DFT-r2SCAN run on anti-CdCl2-type Y2C(11-20) surface, slab thickness = 5.4 Å finished: calculated band gap = 0.0 eV; vs expt.: bulk Y2C (R-3m): band gap = 0 eV (metallic, no gap)
HSE03 run on graphite (C) [P63/mmc, hexagonal] finished: calculated energy of the lowest unoccupied state relative to the highest occupied state = 0.000 eV
DFT-r2SCAN run on BaMg2Bi2 [P-3m1, trigonal] finished: calculated largest energy gap near the Fermi level = 1.076 eV, calculated energy of the lowest unoccupied state relative to the highest occupied state = 1.076 eV
DFT-PBE run on BiSb3Se2Te4 [Cm, monoclinic] finished: lattice parameter along the a axis = 21.50 Å, b = 4.276 Å, length of lattice vector c = 7.409 Å, density = 6.125 g/cm3, average distance from each atom to its closest neighbor = 2.897 Å, conventional unit-cell parameter β = 98.38 degrees
DFT-r2SCAN run on La4BiSb3 [Pm-3m, cubic] finished: lattice parameter along the a axis = 6.586 Å
SevenNet-0 (machine-learned potential) run on EuLuV2Se8 [I-4m2] finished: formation energy from the elements = -0.9 eV/atom
PBEsol+D3 run on wurtzite InSb (remark: doubtful: it includes the strain energy of another functional's geometry) finished: formation energy from the elements = -0.1 eV/atom; vs expt.: InSb (F-43m): formation enthalpy = -30.5 kJ/mol
DFT (LDA) run on NbSSe [Pm, monoclinic], two-dimensional crystal, 2 monolayers finished: mean density of states in a window of roughly ±0.2 eV centred on E_F = 0.779 states/eV per atom